First-principles data

| Compound | Space group | System | experiment | Method | Remark | Result |
|---|---|---|---|---|---|---|
| BeHgS₂ (1 0 0) surface | Pna2₁ | film 12.8 angstroms in thickness | - | DFT (PBEsol) | - | calculated lowest direct bandgap 1.739 eV |
| Sr₂GdRuO₆ | P2₁/c | - | a = 5.798, b = 5.832 Å (powder, X-ray Rietveld refinement, on the paper's own axes) | DFT (PBEsol) | not the ground state | a-axis length 5.750 Å; length of lattice vector b 5.834 Å; lattice constant c 9.945 Å |
| TaMo₁₅ | Pm3̄m | neutral vacancy on the molybdenum sublattice (site 1 of 4), tantalum-rich, 32 atoms/cell | - | r2SCAN+SOC | - | E_form 3.57 eV |
| LaYCu₄O₈ | I4̄ | - | - | DFT (PBEsol) | - | net magnetic moment μ 0.12 μB/atom |